Calculated properties

Ag2Au2SnPbO4 [C2], -0.5% biaxial strain in the (001) plane / DD-r2SCANH / calculated smallest direct gap: 1.965 eV
Ba6 Ge1 O2 Si1 [#44], at 2 GPa / r2SCAN+SOC / calculated smallest direct gap: 0.174 eV
Lu2TaBiO8 [C2] / HISS / calculated smallest direct gap: 3.866 eV
CsAlS2 [C2/c], +2.4% uniaxial strain along [010], other dimensions held / DFT-HSE06 / calculated smallest direct gap: 4.348 eV
Ge1 K1 O5 Ta1 [#15] / DFT-r2SCAN / calculated smallest direct gap: 3.986 eV
wurtzite zinc telluride, +0.75% biaxial strain in the (10-10) plane / mBEEF / calculated smallest direct gap: 1.655 eV; vs observed: ZnTe (P63mc): band gap = 2.3 eV (nanostructure, micro-photoluminescence of single nanowires at room temperature)
3R-molybdenum(IV) telluride, at 3 GPa / DFT-HSE06 / calculated smallest direct gap: 1.577 eV; vs observed: MoTe2 (P63/mmc) at ambient pressure: smallest direct gap = 1.03 eV (room-temperature photoluminescence)
Zr-Ru-Fe-Sn compound ZrRuFeSn [#216], +2.4% uniaxial strain along [110], other dimensions held / DFT-HSE06 / calculated smallest direct gap: 1.157 eV
Cd₃Hg₂Zn₂Se₇ (cadmium mercury zinc selenide) [#160] / HISS / calculated smallest direct gap: 1.176 eV
MgCd₂Zn₂Te₅ (magnesium cadmium zinc telluride) [#160] / WC / calculated smallest direct gap: 0.838 eV
beta-As2Te3 [R-3m], -3% uniaxial strain along [0001] / MS0 (remark: doubtful: the gap is so narrow that the bands may be crossed or inverted) / calculated smallest direct gap: 0.073 eV; vs observed: unstrained As2Te3 (C2/m): band gap = 1.0 eV (298 K)
MgCd₄O₅ (magnesium cadmium oxide) [#87], -1% biaxial strain in the (100) plane / DFT-HSE06 / calculated smallest direct gap: 2.665 eV / energy relative to the unstrained cell: 1.716 meV/atom / mean in-plane stress, positive in tension: -2.259 GPa